First-principles data

HSE06 gives Mn3Si (space group Fm-3m) (remark: doubtful) a mean atomic volume of 10.8 Å³/atom. As measured, it has a volume of 11.71 Å³/atom (diffraction).

HSE06+D3(BJ) gives rhombohedral Cu₂TeI₆ (space group #148) a mean atomic volume of 32.8 Å³/atom.

r2SCAN predicts that cubic IrRu₃ (space group #221) has a mean atomic volume of 13.7 Å³/atom.

PBEsol predicts that tetragonal Ti₃ReNi₂ (space group #123) has a mean atomic volume of 13.7 Å³/atom.